Computed values

Crystal	Space group	Functional	Mean atomic volume [Å³ per atom]	experimental value
ordered Zn0.75Cd0.25Te	P-43m, #215	bond-order (force field)	29.0	-
γ-CuBr	F-43m	r²SCAN+D4	22.3	volume = 23.03 Å³/atom (diffraction)
rock-salt LaS	Fm-3m, #225	PET-OMAD-S (machine-learned potential)	24.7	volume = 25.08 Å³/atom (diffraction)
Cs2Sn2Cl3Br3	Amm2	PET-MAD-S 1.6 (machine-learned potential)	36.8	-
ordered InAs0.5Sb0.5	Pmn21, #31	PET-OMat-S+D3(BJ) (machine-learned potential)	31.7	-
PbSeO3	P21/m	vdW-DF2	18.0	volume = 15.93 Å³/atom (diffraction)
Mo2Fe	P-3m1, #164	PET-OMat-S (machine-learned potential)	14.6	-
TiGeO4	Cmmm, #65	WC	10.1	-